Crystal & Symmetry & Case & experiment & Method & Remark & Result \\
\hline
molybdenum antimonide (MoSb2) & Pnnm & same cell size and shape as CrSb2 & - & LAK & - & density of states within about 0.4 eV of the Fermi level 0.644 states/eV per atom \\
Te2SeO9 & P-3m1 & - & - & PBE+D3(BJ) & doubtful & density of states within about 0.4 eV of the Fermi level 0.375 states/eV per atom \\
delta-MoN & P63mc & +0.5% biaxial strain in the (0001) plane & - & DFT (r2SCAN) & - & density of states within about 0.4 eV of the Fermi level 0.380 states/eV per atom \\
divanadium hydride & I41/amd & under biaxial strain of +1% in the (100) plane & - & DFT (PBE) & - & density of states within about 0.4 eV of the Fermi level 0.729 states/eV per atom; energy relative to the unstrained cell 1.797 meV/atom; mean in-plane stress, positive in tension 3.295 GPa \\
barium strontium ruthenium oxide (BaSrRu2O6) & Pmma & 33% unlike-species pairs, Pmma ordering & - & DFT (PBE) & - & density of states within about 0.4 eV of the Fermi level 0.528 states/eV per atom; spin polarisation near the Fermi level -13.94 %; largest spin moment on one atom 1.171 μB \\
W3VGe2Si6 & Cm & - & - & DFT (r2SCAN) & - & density of states within about 0.4 eV of the Fermi level 0.247 states/eV per atom \\
T′-La438 & - & under biaxial strain of +2% in the (100) plane & - & DFT (PBE) & doubtful & density of states within about 0.4 eV of the Fermi level 0.244 states/eV per atom; spin polarisation near the Fermi level -37.70 %; largest spin moment on one atom 0.635 μB \\
BaHfNi4Al6 intermetallic & P6/mmm & under biaxial strain of +2.4% in the (0001) plane & - & DFT-LDA & - & density of states within about 0.4 eV of the Fermi level 0.638 states/eV per atom \\
MnPt & P4/mmm & - & ordered moment = 4.3 μB (powder, for Mn, 295 K, neutron diffraction) & DFT (PBE) & - & density of states within about 0.4 eV of the Fermi level 0.527 states/eV per atom; largest spin moment on one atom 3.624 μB \\
Ga2PSb & R3m & - & - & DFT (r2SCAN) & - & density of states within about 0.4 eV of the Fermi level 0.032 states/eV per atom \\
hafnium titanium selenide (HfTiSe4) & P21/c & at 6 GPa & - & DFT (r2SCAN) & - & density of states within about 0.4 eV of the Fermi level 0.163 states/eV per atom; enthalpy relative to the R-3m structure -211.6 meV/atom \\
TaSiC2 & P3m1 & - & - & r2SCAN+SOC & doubtful & density of states within about 0.4 eV of the Fermi level 0.171 states/eV per atom \\
Ti3TaNb2C6 & P-6m2 & - & - & DFT (r2SCAN) & - & density of states within about 0.4 eV of the Fermi level 0.368 states/eV per atom \\
copper nickel selenide (Cu2NiSe3) & P-6m2 & at 1.5 GPa & - & rVV10 & - & density of states within about 0.4 eV of the Fermi level 0.655 states/eV per atom; spin polarisation near the Fermi level -12.82 %; largest spin moment on one atom 0.359 μB \\
Ga3N2P & P63mc & at 6 GPa & - & DFT (PBEsol) & - & density of states within about 0.4 eV of the Fermi level 0.067 states/eV per atom \\
Mo2W2GeSi7 & P4mm & +2.4% biaxial strain in (001), no Poisson relaxation & - & WC & - & density of states within about 0.4 eV of the Fermi level 0.135 states/eV per atom \\
Be12Co intermetallic & I4/mmm & -1.5% biaxial strain in (001), no Poisson relaxation & - & DFT (r2SCAN) & - & density of states within about 0.4 eV of the Fermi level 0.155 states/eV per atom \\
tungsten molybdenum silicide (W3MoSi8) & C2/m & uniaxially strained by -0.75% along [010] & - & DFT (PBEsol) & - & density of states within about 0.4 eV of the Fermi level 0.126 states/eV per atom; energy relative to the unstrained cell 0.972 meV/atom; uniaxial stress, positive in tension -2.994 GPa \\
niobium germanide (Nb5Ge3) & I4/mcm & - & - & SCAN & - & density of states within about 0.4 eV of the Fermi level 0.400 states/eV per atom \\
Cu6Al5 intermetallic & C2/c & under biaxial strain of +3% in the (001) plane & - & DFT (r2SCAN) & - & density of states within about 0.4 eV of the Fermi level 0.318 states/eV per atom \\
Re3TaS6Te2 & P-6m2 & - & - & PBE+D3(BJ) & - & density of states within about 0.4 eV of the Fermi level 0.661 states/eV per atom; spin polarisation near the Fermi level 7.66 %; largest spin moment on one atom 0.365 μB \\
Sn2Si5C2Ge5 & R3m & uniaxially strained by -1% along [0001] & - & GFN1-xTB (tight binding) & - & density of states within about 0.4 eV of the Fermi level 0.143 states/eV per atom \\
Si3CGe2 & Cm & - & - & vdW-DF-cx & - & density of states within about 0.4 eV of the Fermi level 0.133 states/eV per atom \\
TaVS5 & Cmmm & - & - & LAK & - & density of states within about 0.4 eV of the Fermi level 0.538 states/eV per atom \\